First-principles data

Calculations on ordered CdSn<sub>0.5</sub>Ge<sub>0.5</sub>As<sub>2</sub> in Aem2 with DFT (PBEsol) yield an E<sub>f</sub> of -0.03 eV per atom.

Calculations on Fe5Mo3 in Im-3m (+2.4% biaxial strain in the (111) plane) with DFT (PBE) yield a magnetic moment per atom of 1.23 μB/atom.

Calculations on FePd in R-3m with DFT (PBE) yield an atomic volume of 13.9 A^3/atom.

With DFT (PBE), we obtain for MnN<sub>2</sub>Sn in C2/m (+2.4% biaxial strain in the (010) plane) an atomic volume of 12.3 A^3/atom.

Calculations on NaLiTa2O6 in R32 with DFT (r2SCAN) yield a direction-averaged hole mass m<sub>h</sub> (harmonic mean) of 2.416 mₑ.

Calculations on ordered InP<sub>0.375</sub>As<sub>0.625</sub> in Pm (Pm order with 46% unlike pairs) with LAK yield a calculated band gap E<sub>g</sub> of 0.87 eV.

With DFT (r2SCAN), we obtain for ordered LaTa<sub>0.5</sub>Nb<sub>0.5</sub>O<sub>4</sub> in P2 an E<sub>f</sub> of -3.52 eV per atom.

With DFT (PBE), we obtain for w-BN in P6<sub>3</sub>mc (-2.25% biaxial strain in the (0001) plane) a frequency of the lowest Γ-point optical mode (negative values denote imaginary frequencies) of 475.7 1/cm.

With MEAM (force field), we obtain for NiTi<sub>2</sub> in Fd-3m (at 1.5 GPa) an atomic volume of 14.5 A^3/atom. In experiments on NiTi2 (Fd-3m) at ambient pressure, the volume is 15.11 Å³/atom (diffraction).

With DFT (PBEsol), we obtain for Sc2InN3 in P-3m1 a conduction-band effective mass of 0.51 mₑ.

Calculations on Se<sub>4</sub>VZr in Pc (+1.6% biaxial strain in the (001) plane) with LAK yield a density of states within about 0.4 eV of the Fermi energy of 0.260 states/eV per atom, an electron spin polarization in an energy window around E<sub>F</sub> of 69.07 % and a highest spin moment of any atom of 1.589 μ_B.

Calculations on ordered MoSSe<sub>0.25</sub>Te<sub>0.75</sub> in Pm (+1% biaxial strain in the (001) plane) with DFT (LDA) yield a calculated direct gap E<sub>g</sub>,dir of 0.999 eV.

Calculations on LuN in Fm-3m with hybrid DFT (HSE06) yield a calculated band gap E<sub>g</sub> of 0.89 eV. Measurements on it find a band gap of 1.55 eV (rock-salt).

With DFT (PBEsol), we obtain for BiRuY in F-43m (remark: without LO-TO splitting) a highest phonon wavenumber at q = 0 (without LO–TO splitting) of 153 1/cm.

With DFT (PBEsol), we obtain for C<sub>2</sub>SiZr in P6<sub>3</sub>mc a calculated direct gap E<sub>g</sub>,dir of 0.832 eV.

With DFT (PBEsol), we obtain for Ga<sub>2</sub>S<sub>4</sub>Zn in Fd-3m a theoretical density of 4.306 g/cm³, an average nearest-neighbor distance of 2.361 angstrom, a unit cell dimension a of 10.09 angstrom and an average distance from the Ga site to its 6 nearest neighbors of 2.442 angstrom. Experiment gives Ga2S4Zn (defect chalcopyrite, I-4) a density of 3.8 g/cm³ (structure uncertain).